{"formula": "C10H2F4O2S", "sg": "P-1, no. 2", "xc": "r²SCANh", "calculated electronic band gap [eV]": 3.9}
{"formula": "chalcopyrite MgSiP2", "sg": "I-42d", "case": "+0.5% uniaxial strain along [100]", "xc": "HSE06", "strong optical absorption onset E_onset at 10 μm⁻¹ [eV]": 3.548, "reflectivity at 589 nm [%]": 23.91, "n(589 nm)": 2.914, "extinction coefficient k at 589 nm": 0.000, "n(193 nm)": 2.279, "extinction coefficient k at 193 nm": 2.640}
{"formula": "ZnB2GeO6", "sg": "R-3, no. 148", "xc": "PBEsol", "calculated smallest direct gap [eV]": 4.097}
{"formula": "ZrRuSi", "sg": "P21/m", "xc": "HSE06", "E_f [eV per atom]": -1.0}
{"formula": "SrCuMnGe2", "sg": "I-4m2, no. 119", "case": "uniaxial ε_[001] = +3%, ε⊥ = 0", "xc": "LDA", "strain energy [meV/atom]": 5.320, "uniaxial normal stress (compression negative) [GPa]": 2.986}
{"formula": "MgSnS3", "sg": "C2/c, no. 15", "xc": "SCAN", "remark": "doubtful: it includes the strain energy of another functional's geometry", "E_f [eV per atom]": -0.9}
{"formula": "ScB3N4", "sg": "P-43m", "case": "P-42m order", "xc": "r²SCAN", "remark": "doubtful: a label or description may not fit the structure that was computed", "extinction coefficient k at 193 nm": 1.156}
{"formula": "UAgGa", "sg": "P6_3/mmc, no. 194", "xc": "HSE06", "magnetic moment [Bohr magnetons per atom]": 1.0}
{"formula": "Ag2ClI", "sg": "P3m1, no. 156", "xc": "GFN1-xTB (tight binding)", "hole eff. mass (directional harmonic avg.) [m0]": 0.923, "Voigt–Reuss–Hill shear modulus [GPa]": 6.98, "VRH Young's modulus [GPa]": 19.75, "single-crystal elastic constant C11 [GPa]": 50.11, "single-crystal elastic constant C12 [GPa]": 34.18}
{"formula": "C6H17SbN2O5", "sg": "P-1, no. 2", "xc": "r²SCAN", "remark": "doubtful: it includes the strain energy of another functional's geometry", "E_f [eV per atom]": -0.5}
{"formula": "Hg3ZnTe4", "sg": "Pmm2", "xc": "r²SCAN", "mass per unit volume [g cm⁻³]": 7.254, "mean NN distance [Å]": 2.751}
{"formula": "CdIn2HfO6", "sg": "P-6m2", "xc": "r²SCAN", "reflectivity at 589 nm [%]": 11.97, "n(589 nm)": 2.045, "extinction coefficient k at 589 nm": 0.143, "n(193 nm)": 2.090, "extinction coefficient k at 193 nm": 0.744}
{"formula": "MgLi2GeS4", "sg": "I-42m, no. 121", "case": "cell parameters taken from MgLi2SnS4", "xc": "PBEsol", "average electron effective mass [m0]": 0.34}
{"formula": "Cd3HgS2Te2", "sg": "Pm, no. 6", "xc": "PBE0", "calculated smallest direct gap [eV]": 1.206}
{"formula": "WCrSi4C6", "sg": "P3m1, no. 156", "xc": "vdW-DF2", "density of states within about 0.4 eV of the Fermi energy [states/eV per atom]": 0.260, "spin polarisation in the vicinity of the Fermi level [%]": 9.17, "highest spin moment of any atom [μB]": 1.946}
{"formula": "O", "sg": "C2/m, no. 12", "case": "at 3 GPa", "xc": "r²SCAN+D3(BJ)", "calculated smallest direct gap [eV]": 1.126}
{"formula": "Cs5AuO2Te", "sg": "P4/mmm", "xc": "B1WC", "strong optical absorption onset E_onset at 10 μm⁻¹ [eV]": 3.599, "reflectivity at 589 nm [%]": 10.26, "n(589 nm)": 1.942, "extinction coefficient k at 589 nm": 0.000, "n(193 nm)": 1.734, "extinction coefficient k at 193 nm": 1.177}
{"formula": "Sc2Fe3Ir", "sg": "R-3m, no. 166", "case": "ferromagnetic alignment", "xc": "v2-sregTM", "density of states within about 0.2 eV of the Fermi energy [states/eV per atom]": 0.764, "spin polarisation in the vicinity of the Fermi level [%]": 10.10, "highest spin moment of any atom [μB]": 2.051}
{"formula": "MnAlGe", "sg": "I4mm, no. 107", "lab value": "MnAlGe (P4/nmm): band gap 0 eV (metallic, no gap)", "xc": "HSEsol", "calculated electronic band gap [eV]": 1.8}
{"formula": "K4Li2AlGaP4", "sg": "I222, no. 23", "case": "at 6 GPa", "xc": "PET-MAD-S 1.6 (machine-learned potential)", "volume [Å^3/atom]": 20}
{"formula": "ErAgTe2", "sg": "P-42_1m, no. 113", "case": "at 2 GPa", "xc": "HSE06", "volume [Å^3/atom]": 28}
{"formula": "Sc2Pd4ZnIn", "sg": "C2, no. 5", "xc": "BEEF-vdW", "remark": "doubtful: it includes the strain energy of another functional's geometry", "ΔE vs. R-3m order [meV/atom]": -1.408}
{"formula": "Cd3Zn2Te4Se", "sg": "Cm, no. 8", "xc": "HSE06", "minimum first-shell coordination distance d_min of Zn [Å]": 2.494, "longest center-to-vertex distance in the Zn coordination polyhedron [Å]": 2.691}
{"formula": "NaH", "sg": "Fm-3m", "lab value": "bulk modulus 19 GPa (NaCl)", "xc": "PBEsol", "incompressibility [GPa]": 24}